Calculated properties

| Crystal | Symmetry | System | Theory | Result | measured |
|---|---|---|---|---|---|
| Sr2HfNbO6 | #123 | - | PBE | elastic constant C33 325.3 GPa; elastic constant C44 65.91 GPa; Poisson's ratio (Hill average) 0.278; longitudinal speed of sound in a polycrystal 6.568 km/s; transverse speed of sound in a polycrystal 3.643 km/s; elastic Debye temperature 503.0 K | - |
| ScSnSe2I | I-4m2 | - | PBEsol | elastic constant C33 76.37 GPa; elastic constant C44 7.45 GPa; hole mass (harmonic mean over directions) 0.205 m_e | - |
| InAlO3 | #161 | on the lattice of GaAlO3 | PBEsol | mean distance to the nearest neighbour 1.862 Å; mean distance from the In site to its 6 nearest neighbours 2.144 Å | - |
| SnSiO4 | Cmmm | on the lattice of GeSiO4 | HSEsol | computed band gap 5.48 eV | - |
| Pb2CaMoO6 | #225 | - | r²SCAN | computed smallest direct gap 2.122 eV | - |
| sperrylite (platinum diarsenide) | - | - | r²SCAN | bulk modulus 151 GPa | bulk modulus 224 GPa (cubic pyrite, powder, synchrotron X-ray diffraction in diamond anvil cell) |
| LiFeP | P4/nmm | -3% uniaxial strain along [001] | rSCAN | density of states within about 0.2 eV of the Fermi level 0.464 states/eV per atom | - |
| K2Ag4Fe2O5 | P21/c | - | PBE+U | volume 18.3 Å³ per atom | - |